Computed values

Task: estimate the GFN1-xTB (tight binding) result for HfGeSi₄N₈ (I-4).
Answer: highest zone-centre vibration of the computed cell 855.2 cm⁻¹

Q: What does PBEsol+D3 give for the (11-20) face of indium gallium aluminum arsenide InGaAlAs₃ (P3m1) (thickness t = 4.2 Å)?
A: The ionization potential is 5.40 eV.

Task: estimate the r2SCAN meta-GGA result for the lithium copper titanium sulfide LiCuTi₄S₈ (F-43m).
Answer: energy of mixing from LiTi2S4 and CuTi2S4 in the Fd-3m structure 4.972 meV/atom

Task: estimate the DFT (PBE) result for In₄NPAs₂ (Cm).
Answer: formation energy -0.05 eV/atom

Task: estimate the DFT (PBEsol) result for Hf2TiSiO8 (Imm2) (remark: doubtful: the cell and its end members may not have kept one structure).
Answer: energy of mixing from TiSi3O8 and Hf3TiO8 in the Immm structure 54.67 meV/atom

Q: What does rev-vdW-DF2 give for a two-dimensional crystal of zirconium titanium tin sulfide ZrTi₂SnS₈ (P2) (N = 2 layers) (remark: doubtful: the cells may differ in a second way, such as a distortion that only some of them made, so their differences needn't come from the stated change)?
A: The electron affinity is 6.18 eV.

Task: estimate the r2SCAN+rVV10 result for the (100) surface of AgCuAl (Imm2) (6.0 Å film).
Answer: work function 3.95 eV

Task: estimate the rev-vdW-DF2 result for a sheet of SnO (Pbcm) (1 layer).
Answer: mean distance to the nearest neighbour 2.144 Å, height between the outermost atoms 2.669 Å, lattice constant a 4.478 Å and lattice constant b 5.597 Å

Task: estimate the PBE+D3(BJ) result for the (11-20) face of ordered Ca₀.₅Sr₀.₅F₂ (R-3m) (thickness t = 4.0 Å) (remark: doubtful).
Answer: computed band gap 6.53 eV

Task: estimate the DFT-LDA result for a neutral In_Ti center in Ti₂InN MAX phase (32-atom supercell).
Answer: mean outward shift of the defect site's first shell of neighbours 0.096 Å and largest shift of a host atom 0.134 Å

Task: estimate the DFT (PBEsol) result for Ga₄P₂AsSb (Cm).
Answer: lattice constant a 13.25 Å, lattice constant b 4.000 Å, lattice constant c 6.938 Å, density 4.928 g/cm³, mean distance to the nearest neighbour 2.399 Å and β of the conventional cell 100.0 °

Q: What does DFT-LDA give for the (110) face of intermetallic Al₂MnCu (P4/mmm) (thickness t = 4.0 Å)?
A: The work function is 4.60 eV.

Q: What does DFT (PBEsol) give for a neutral V_O center in zinc oxide ZnO (Imm2) (biaxially strained by -4.5% in the (110) plane, cell of 32 atoms)?
A: The mean outward shift of the defect site's first shell of neighbours is -0.249 Å and the largest shift of a host atom is 0.310 Å.

Q: What does DFT (PBE) give for ordered Nb₀.₅Ta₀.₅C (P4/mmm)?
A: The density of states within about 0.4 eV of the Fermi level is 0.348 states/eV per atom.

Q: What does PET-OMat-S+D3(BJ) (machine-learned potential) give for Sn9Si7 (Cm)?
A: The formation energy is 0.15 eV/atom.

Task: estimate the DFT (PBEsol) result for a Pb_Sn center (site 3 of 6) in intermetallic AuCuSn₂ (P3m1) (16.7% Pb doping).
Answer: density of states within about 0.4 eV of the Fermi level 0.335 states/eV per atom

Q: What does SevenNet-l3i5 (machine-learned potential) give for the (001) face of rutile RuO₂ (thickness t = 6.2 Å)?
A: The surface energy is 1.89 J/m2.

Task: estimate the DFT (PBE) result for ordered Ta₁.₅Nb₀.₅O₅ (Cm).
Answer: lattice constant a 7.736 Å, lattice constant b 7.775 Å and lattice constant c 6.856 Å

Task: estimate the DFT (PBEsol) result for a Mo_Ti center in r-TiAl₂ (1 of 8 replaced).
Answer: density of states within about 0.4 eV of the Fermi level 0.498 states/eV per atom

Task: estimate the DFT (PBEsol) result for the (11-20) surface of CsLuS2 (R-3m) (4.0 Å film) (remark: doubtful: it includes the strain energy of another functional's geometry).
Answer: surface energy 0.43 J/m2

Q: What does DFT (PBEsol) give for a neutral Rb vacancy in RbCu4S3 (P4/mmm) (32-atom cell, from the pure elements)?
A: The formation energy is 2.34 eV.

Task: estimate the WC result for the (111) face of Si (hydrogen-terminated film, 18.8 Å thick).
Answer: electron affinity 3.95 eV

Task: estimate the r2SCAN meta-GGA result for the (001) face of FeB-type TiSi (thickness t = 12.5 Å) (remark: doubtful: it includes the strain energy of another functional's geometry).
Answer: surface energy 2.57 J/m2

Q: What does DFT (PBEsol) give for the barium platinum phosphide BaPtP (P2₁3)?
A: The density of states within about 0.4 eV of the Fermi level is 0.401 states/eV per atom.

Task: estimate the r2SCAN meta-GGA result for a Sn_Sb center in copper manganese antimonide CuMnSb (I-4m2) (1 of 8 replaced).
Answer: density of states within about 0.4 eV of the Fermi level 0.216 states/eV per atom, net spin moment of the cell 0.066 μB and largest spin moment on one atom 4.134 μB

Q: What does PBE+D3(BJ) give for a sheet of InGaSe2 (P63mc) (2 layers)?
A: The electron effective mass is 0.14 m_e.

Q: What does DFT (PBEsol) give for a sheet of In3Ga3Se4S2?
A: The energy of mixing from In3Se2S and Ga3Se2S as such sheets is 13.65 meV/atom.

Q: What does DFT (PBEsol) give for TlSbPBr (R3m)?
A: The elastic constant C33 is 44.93 GPa and the elastic constant C44 is 25.52 GPa.

Q: What does DFT (PBE) give for the (110) face of Au (thickness t = 7.2 Å)?
A: The work function is 4.92 eV.
In the lab, it shows a work function of 5.2 eV (fcc, single crystal, (110) face).

Q: What does r2SCAN meta-GGA give for the (010) face of orthorhombic CrAs (thickness t = 7.2 Å)?
A: The work function is 5.03 eV.

Q: What does HSE06@PBE give for the (11-20) face of NaSbTe₂ (P3m1) (thickness t = 10.4 Å) (remark: doubtful: the cells may differ in a second way, such as a distortion that only some of them made, so their differences needn't come from the stated change)?
A: The computed smallest direct gap is 1.139 eV.
In the lab, bulk NaSbTe2 (alloy, Fm-3m) shows a band gap of 0.47 eV.

Task: estimate the DFT (PBEsol) result for the (101) face of intermetallic Ir₂Cu (I4/mcm) (thickness t = 5.3 Å).
Answer: density of states within about 0.2 eV of the Fermi level 1.226 states/eV per atom